rutile SnO2 (P42/mnm) by DFT-PBE -> lattice constant a 4.832 angstrom, unit-cell parameter c 3.243 angstrom, density 6.611 g/cm³, average nearest-neighbor distance ⟨d$_{NN}$⟩ 2.092 angstrom [expt.: a = 4.737, c = 3.186 Å (rutile, low temperature), density = 6.9 g/cm³ (cassiterite, specific gravity)]
Mo$_2$Pt$_3$Pd (Pmm2) by DFT-PBEsol -> computed band gap E$_g$ 0.0 eV
beta-Ag$_3$SI by DFT-PBE -> formation energy -0.1 eV per atom
Mo$_6$GaAs (Pm-3), (001) in-plane biaxial strain of +1% by DFT-PBE -> density 9.673 g/cm³, average nearest-neighbor distance ⟨d$_{NN}$⟩ 2.558 angstrom, shortest Mo–X distance (X in the first shell) 2.463 angstrom, longest Mo–X distance (X = first-shell neighbor) 3.060 angstrom, strain perpendicular to the (001) plane -0.671 %
Pb$_2$HfTiO$_6$ (P4/mmm), pressure: 5 GPa by DFT-PBE -> volumetric strain -2.795 %
TaTiN (P4/nmm) by PET-OMat-S (machine-learned potential) -> mean atomic volume 13 Å^3/atom
Ca2TiNbO6 (P4/mmm) by DFT-PBEsol -> mean atomic volume 12 Å^3/atom
sulvanite (Cu$_3$VS$_4$) by DFT-PBEsol -> mean atomic volume 19 Å^3/atom [expt.: volume = 19.59 Å³/atom (diffraction)]